## spinel Cr2HgS4
revTPSS results
a-axis length: 10.282 Å
experiment: a = 10.256 Å (normal cubic spinel, 300 K, powder XRD)

## RhGa3 (P42/mnm)
r²SCAN results
a-axis length: 6.482 Å
lattice parameter c: 6.580 Å
experiment: a = 6.481, c = 6.527 Å (powder XRD)

## Be2C (Fm-3m)
revTPSS results
a-axis length: 4.327 Å
experiment: a = 4.339 Å (cubic)

## C15 Mo2Zr (Fd-3m)
revPBE+D3 results
a-axis length: 7.498 Å
experiment: a = 7.587 Å (MgCu2 type (C15))

## cubic BAs
HSEsol results
a-axis length: 4.747 Å
experiment: a = 4.779 Å (powder, 300 K, X-ray diffraction)

## NdN (Fm-3m)
PBE0 results
a-axis length: 5.146 Å
experiment: a = 5.15 Å (NaCl type)

## wurtz-stannite MgCu2SiS4
PBE results
a-axis length: 7.603 Å
b: 6.458 Å
lattice parameter c: 6.217 Å
experiment: a = 7.563, b = 6.448, c = 6.179 Å (single crystal, single-crystal X-ray diffraction, on the paper's own axes)

## reedmergnerite (NaSi3BO8)
rev-vdW-DF2 results
a-axis length: 6.852 Å
b: 7.215 Å
lattice parameter c: 7.475 Å
angle between the b and c axes: 115.58 degrees
β: 100.70 degrees
angle between the a and b axes: 106.83 degrees
experiment: a = 7.839, b = 12.373, c = 6.807 Å (triclinic feldspar, B ordered in T1o, single crystal, 300 K, C-1 setting, single-crystal X-ray diffraction, on the paper's own axes)

## TbB4 (P4/mbm)
r²SCAN0 results
a-axis length: 7.090 Å
lattice parameter c: 4.015 Å
experiment: a = 7.13 Å (tetragonal)

## Pd2HfGa (Fm-3m)
optB88-vdW results
a-axis length: 6.418 Å

## MnNa2Ge2Se6 (I4/mcm)
optB88-vdW results
a-axis length: 7.796 Å
lattice parameter c: 19.067 Å
experiment: a = 7.772, c = 19.077 Å (153 K, diffraction)

## perovskite FeYO3
revPBE+D3 results
a-axis length: 5.631 Å
b: 7.604 Å
lattice parameter c: 5.260 Å
experiment: a = 5.576, b = 7.6, c = 5.28 Å (powder XRD, on the paper's own axes)

## L12 Cu3Pd (Pm-3m)
r²SCAN+D4 results
a-axis length: 3.658 Å
experiment: a = 3.722 Å (L1_2)

## SrGeO3 (Pm-3m)
r²SCAN results
a-axis length: 3.806 Å

## K4GeP4S12 (C2/c)
BLYP results
remark: it relaxed far from the starting structure
a-axis length: 14.077 Å
b: 8.472 Å
lattice parameter c: 24.983 Å
β: 104.33 degrees

## Ga4SnSe7 (Pc)
LDA results
a-axis length: 7.482 Å
b: 6.563 Å
lattice parameter c: 12.854 Å
β: 107.30 degrees
experiment: a = 7.577, b = 6.666, c = 13.023 Å (293 K, X-ray diffraction, on the paper's own axes)

## ZrRb2F6 (P-3m1)
revPBE+D3 results
a-axis length: 6.271 Å
lattice parameter c: 4.936 Å
experiment: a = 6.16, c = 4.82 Å (diffraction)

## MnHoO3 (P6_3cm)
vdW-DF2 results
a-axis length: 6.233 Å
lattice parameter c: 11.685 Å
experiment: a = 6.135, c = 11.418 Å (hexagonal, 298 K, synchrotron powder XRD)

## AlB2-type MgB2 (P6/mmm)
revPBE+D3 results
a-axis length: 3.036 Å
lattice parameter c: 3.443 Å
experiment: a = 3.084, c = 3.522 Å (AlB2 type)

## Bi2Sr2O5 (Pnma)
r²SCANh results
a-axis length: 14.388 Å
b: 6.171 Å
lattice parameter c: 7.651 Å
experiment: a = 14.293, b = 6.172, c = 7.651 Å (XRD, on the paper's own axes)

## Ba2ZnV2O8 (P21/c)
MS2 results
a-axis length: 7.953 Å
b: 16.138 Å
lattice parameter c: 6.143 Å
β: 90.43 degrees

## CdCs2Ge3S8 (P2_12_12_1)
vdW-DF2 results
a-axis length: 7.663 Å
b: 12.826 Å
lattice parameter c: 17.808 Å
experiment: a = 7.419, b = 12.51, c = 17.084 Å (293 K, diffraction, on the paper's own axes)

## CsCl-type AlPd
PBE+D3 results
a-axis length: 3.037 Å
experiment: a = 3.036 Å (CsCl type, high-temperature phase)

## CoSc2 (I4/mcm)
PBE results
a-axis length: 6.299 Å
lattice parameter c: 5.636 Å
experiment: a = 6.374, c = 5.616 Å (CuAl2 type)